First-principles data

Pd$_{2}$AuPb [No. 123]
functional: r²SCAN
mean atomic volume: 17.8 Å³ per atom

AlZrF7 [Cmme]
functional: r²SCAN
mean atomic volume: 11.4 Å³ per atom

Y$_{5}$ThO$_{9}$ [No. 12]
functional: r²SCAN
mean atomic volume: 14.2 Å³ per atom

LiGaS$_{2}$ [No. 122]
functional: r²SCAN
mean atomic volume: 20.0 Å³ per atom
experiment: LiGaS2 (Pna21): volume = 19.90 Å³/atom (diffraction)